Computed values

At the r²SCAN+rVV10, against HSE06's band edges level, Mo at the vanadium position in vanadium pentoxide (V2O5) (Pnma, No. 62) shows a donor level below the CBM of 0.89 eV and a trap depth of the deepest defect level, relative to the nearest band edge of 0.89 eV.
At the DFT-r2SCAN level, TbPt2Sn (P6_3/mmc, No. 194) shows an elongation of the Wulff polyhedron of 1, a flatness of the crystal's equilibrium form of 1.08, a fractional area of the dominant set of symmetry-equivalent faces on the Wulff polyhedron of 39 %, an average surface energy of the equilibrium crystal shape of 1.31 J m⁻², a formation energy of a 5 nm nanoparticle of -0.890 eV atom⁻¹ and a sphericity of the Wulff shape of 0.97.
At the r²SCAN+rVV10 level, the (0001) surface plane of NaBeAs (P6_3/mmc, No. 194) shows an IE (semilocal DFT) of 1.93 eV and an EA (semi-local DFT) of 0.28 eV.
At the r²SCAN+rVV10, for its lowest face level, calcium copper oxychloride (Ca2CuO2Cl2) (I4/mmm, No. 139) shows a surface energy of 0.24 J m⁻² and a surface ionization energy of 5.63 eV.
According to DFT-HSE06, orthorhombic magnesium silicon nitride (Pna2_1, No. 33) has a calculated energy gap of 5.6 eV. Experiment gives it a band gap of 5.6 eV (wurtzite-type superstructure, orthorhombic, powder, X-ray absorption and emission spectroscopy).
According to DFT-r2SCAN, GdMg2Ir (Cmcm, No. 63) has an atomic volume of 22 Å³/atom.
At the r²SCAN+rVV10, against HSE06's band edges level, Zn at the Si position in Ag2SiSe3 (Cmc2_1, No. 36) shows a donor level below the CBM of 1.18 eV, an acceptor transition level relative to the valence band maximum of 0.42 eV and a trap depth of the deepest defect level, relative to the nearest band edge of 0.42 eV.
According to r²SCAN+rVV10, the (0001) surface plane of As14Te13S8 (R-3, No. 148) has a surface energy per unit area of 0.2 J m⁻².
At the DFT-r2SCAN level, the (211) surface plane of dinickel boride (Ni2B) (I4/mcm, No. 140) (remark: on (211), S next to Ni, H to B and Ni) shows an energy of dissociatively adsorbed H2S with adjacent fragments, using the r²SCAN functional of -1.73 eV.
At the band alignment in G0W0 (on r²SCAN's bands) level, the (100) surface plane of ordered Sb2Te1.5Se1.5 (Cm, No. 8) (remark: from the mean of two unlike faces) shows an ionization energy (G0W0) of 5.08 eV and an electron affinity χ of the lowest-energy surface from G_0W_0 of 5.03 eV.
According to DFT-r2SCAN, FeCu2Al4 (I4/mmm) has a maximum magnetic moment on an individual atom of 1.63 μB, a μ_0M_s of 0.00 T, a magnitude of the spin polarization at the Fermi level of 0.00 % and an energy of the lowest non-ferromagnetic order relative to the ferromagnetic state of -78 meV per magnetic atom.
According to r²SCAN+rVV10, the (211) surface plane of A15 Ta3Au has a surface energy per unit area of 2.8 J m⁻².